Computed values

Crystal & Symmetry & System & Theory & Result & experimental value \\
\hline
TaSiAs & P4/nmm & - & r²SCAN & V/N 16.1 Å3/atom & volume 16.03 Å³/atom (diffraction) \\
Ca3BO3P & P63/mmc & temperature: 600, carriers: electrons, doping: 19 & r2SCAN's bands with HSE06's correction to the gap (with spin-orbit coupling) & theoretical band gap in the presence of spin-orbit coupling 3.29 eV & - \\
MAX-phase V2GeC & - & - & isotropic Eliashberg theory in r2SCAN & r2SCAN-based isotropic Migdal–Eliashberg critical temperature corrected for spin-orbit interaction where applicable 1.9 K & - \\
double perovskite MnCoSm2O6 & - & - & r2SCAN+U & bulk modulus 183 GPa & - \\
Ca5SrO6(1 0 -1) slab & C2/m & - & r²SCAN & surface energy σ 0.74 J/m^2 & - \\
HgCd3S4 & Pmn21 & - & HSE06 & V/N 25.6 Å3/atom & - \\
AlHg2CuTe4 & I-4 & - & HSE06 & theoretical smallest direct band-gap energy E_g,dir 0.98 eV; theoretical band gap in the presence of spin-orbit coupling 0.73 eV; crystallographic density D_x 6.68 g/cm3; decomposition energy (negative if stable) 2 meV/atom & - \\
Mg2SnSiN4 & I-42m & - & G0W0 from r2SCAN & G0W0 Fermi surface complexity factor for holes 4.1; m_h* (G0W0, lightest direction) 1.04 mₑ; assured hole Fermi-surface complexity factor N_v*K* at the G₀W₀ level 4.1; assured G0W0 hole DOS effective mass 3.98 mₑ & - \\
Ta3GaC2 & P63/mmc & - & r²SCAN & crystallographic density D_x 13.45 g/cm3; decomposition energy (negative if stable) -7 meV/atom; cohesive energy per atom 7.59 eV atom⁻¹; density of states at the Fermi level 0.08 per eV per atom & - \\
Rh2CuSe4 & Fd-3m & - & r2SCAN+rVV10 & bulk modulus 106 GPa & - \\
InCu2BSe4 & I-4 & - & derived from AMSET without the carriers' screening of phonons (r2SCAN's bands fitted to HSE06's, with spin-orbit coupling), and from the phonons' Boltzmann equation (r2SCAN) & maximum p-type thermoelectric figure of merit at 600 K (κ_L scaled from 300 K) 0.539 & - \\
altaite (lead telluride) & - & carriers: holes & HSE06 & minimum effective mass of holes over all directions at the HSE06 level 0.06 mₑ; maximum effective mass of holes over all directions with the HSE06 hybrid functional 0.06 mₑ; assured hole density-of-states effective mass (HSE06) 0.19 mₑ; valence band complexity factor N_v*K* from HSE06 5.5; assured valence-band Fermi surface complexity factor N_v*K* from HSE06 5.5; minimum same-k energy spacing between the topmost valence band and the next near the valence band maximum in HSE06 0.84 eV & - \\
Cu8Pd & I4/mmm & - & r²SCAN & plasma energy ħω_p (r2SCAN) 7.03 eV; electrical resistivity of a square nanowire 8 nm wide at room temperature (r2SCAN) 9.8 μΩ cm; phonon-limited resistivity at 77 K from the Ziman formula (r2SCAN) 0.35 μΩ cm; r2SCAN Drude scattering time τ at room temperature 40.7 fs; temperature coefficient of the phonon-limited resistivity at room temperature in r2SCAN 0.365 % per K; ratio of the resistivity along the least conductive direction to that along the most conductive 1.22 & - \\
wurtzite CdSe & P63mc & - & derived from AMSET without the carriers' screening of phonons (r2SCAN's bands fitted to HSE06's, with spin-orbit coupling), and from the phonons' Boltzmann equation (r2SCAN+rVV10) & figure of merit zT at 600 K and optimal electron doping, with κ_l scaled from its 300 K value 0.11 & - \\
Ca2Na2TeO6 & C2/m & - & DD-r2SCANH with spin-orbit coupling & theoretical energy gap 6.35 eV & - \\
Mg5Te4S & I-4 & temperature: 300 & Boltzmann equation in r2SCAN+rVV10 & average κ_L at room temperature (BTE, r2SCAN) 7.76 W/m-K; lowest directional κ_L at room temperature (r2SCAN, phonon BTE) 7.03 W/m-K; κ_L anisotropy (max/min) at room temperature from the r²SCAN phonon BTE 1.16; r2SCAN Boltzmann-equation mean phonon linewidth relative to frequency at room temperature 0.90 %; relative coherence contribution to the lattice thermal conductivity at room temperature (BTE, r2SCAN) 1.00 % & - \\